Simulation summary

According to DFT-PBE, cesium platinum chromium sulfide (Cs₂PtCr₂S₄) (Cmme, #67) has a ρ of 4.59 g/cm3 and a cohesive energy of the solid of 3.86 eV per atom.
At the DFT-r2SCAN level, europium zinc silicide (EuZnSi) (P6₃/mmc, #194) shows a rigidity modulus of 48 GPa and a Young modulus of 114 GPa.
According to DFT-r2SCAN, Ni₂In₅Sn intermetallic (P4̄m2, #115) has a net spin moment of 0.00 μB/atom.
At the DFT-r2SCAN level, B2 Ce3 N3 Ni2 (I4/mmm, #139) (non-spin-polarized) shows a formation energy per atom of -1.22 eV per atom.
According to DFT-PBE, wurtzite MgTe has a ρ of 3.66 g/cm3, a signed distance to the hull of all other phases (positive above) of -446 meV/atom and a cohesive energy of the solid of 2.84 eV per atom. As measured, it has a density of 3.86 g/cm³ (wurtzite, calculated density). As measured, MgTe (phase not stated) has a cohesive energy of 571 kJ/mol (heats of formation).
At the DFT-r2SCAN level, MnFe2B3 (Pnma) shows a ρ of 6.67 g/cm3, a signed distance to the hull of all other phases (positive above) of 22 meV/atom, a cohesive energy of the solid of 5.51 eV per atom and a total density of states (TDOS) at EF of 0.47 per eV per atom.
At the r2SCAN+D4 level, WOF4 (P-1) (anion: F) shows an energy change on hydrolysis to give HF of 0.54 eV per H₂O.
At the r2SCAN+U level, barium titanium technetium oxide (Ba₃TiTc₂O₉) (Amm2, #38) shows a net spin moment of 0.00 μB/atom.
At the DFT-PBE level, CaO2H2 (Pmn21) shows a theoretical energy gap of 3.57 eV.
According to GW (G₀W₀@r2SCAN), lithium calcium vanadium nitride (Li₃CaVN₃) (C2/m, #12) (start: r²SCAN) has a theoretical energy gap of 0.92 eV.
At the DFT-r2SCAN level, Ge1 Mn1 Te3 (Cc, #9) shows a net spin moment of 0.00 μB/atom.
At the r2SCAN+U level, Mn1 Ni1 O6 Se2 (P2₁/c, #14) shows a theoretical direct band gap of 2.89 eV.
According to r2SCAN+rVV10, vacancy-ordered double perovskite Rb2PdCl6 (Fm-3m) has a ρ of 3.46 g/cm3, a signed distance to the hull of all other phases (positive above) of -83 meV/atom and a cohesive energy of the solid of 3.03 eV per atom.
According to DFT-r2SCAN, RbAu intermetallic (P4₂/nmc, #137) has a volume per atom of 36.4 A^3/atom. In experiments on RbAu (Pm-3m), the volume is 34.64 Å³/atom (diffraction).
At the r2SCAN+rVV10 level, copper gallium aluminum sulfide (Cu₂GaAlS₄) (I4̄, #82) shows a volume per atom of 18.3 A^3/atom.
At the r2SCAN+rVV10 level, indium tin bromide (InSnBr₃) (R3c, #161) shows a volume per atom of 33.8 A^3/atom.